Computed values

vanadium(III) chloride (VCl₃) [R3̄, No. 148] | rev-vdW-DF2 | mean atomic volume: 21.8 Å³/atom [expt.: volume 22.62 Å³/atom (diffraction)]